PBE run on PbTi2SiO6 (P4/mmm) finished: density = 5.904 g/cm³, mean distance to the nearest neighbour = 2.102 Å, lattice constant a = 3.918 Å, lattice constant c = 7.822 Å, mean distance from the Si site to its 12 nearest neighbours = 2.729 Å
PBEsol run on 2H-zinc selenide finished: density = 5.372 g/cm³, mean distance to the nearest neighbour = 2.437 Å, lattice constant a = 3.973 Å, lattice constant c = 6.528 Å, mean distance from the Se site to its 4 nearest neighbours = 2.438 Å; vs observed: density 5.26 g/cm³ (wurtzite, 300 K), a = 4.003, c = 6.54 Å (wurtzite)
PBE run on WMoN2 (P3m1) finished: density = 12.60 g/cm³, mean distance to the nearest neighbour = 2.179 Å, lattice constant a = 2.857 Å, lattice constant c = 22.95 Å
PBE run on Cu2CdZnF8 (Cmme) finished: density = 5.243 g/cm³, mean distance to the nearest neighbour = 1.978 Å, lattice constant a = 7.563 Å, lattice constant b = 10.23 Å, lattice constant c = 7.477 Å
PBEsol run on NbC2 (niobium dicarbide) (P6/mmm) finished: density = 7.369 g/cm³, mean distance to the nearest neighbour = 2.000 Å, lattice constant a = 3.134 Å, lattice constant c = 3.097 Å, mean distance from the C site to its 3 nearest neighbours = 1.810 Å
PBE run on epsilon-niobium nitride (P6_3/mmc), initial space group P63/mmc finished: density = 8.151 g/cm³, mean distance to the nearest neighbour = 2.216 Å, lattice constant a = 2.990 Å, lattice constant c = 11.25 Å, shortest distance from Nb to another atom = 2.206 Å; vs observed: a = 2.96, c = 11.25 Å (hexagonal epsilon, powder, 300 K, synchrotron angle-dispersive XRD refinement); NbN (fcc, Fm-3m): density 8.47 g/cm³
PBEsol run on ScAlN2 (C2/m) finished: density = 4.230 g/cm³, mean distance to the nearest neighbour = 2.093 Å, lattice constant a = 10.02 Å, lattice constant b = 3.021 Å, lattice constant c = 5.255 Å, β of the conventional cell = 99.49 °
PBEsol run on VTiZrN3 (P3m1) finished: density = 6.521 g/cm³, mean distance to the nearest neighbour = 2.121 Å, lattice constant a = 3.042 Å, lattice constant c = 7.372 Å, mean distance from the V site to its 6 nearest neighbours = 2.093 Å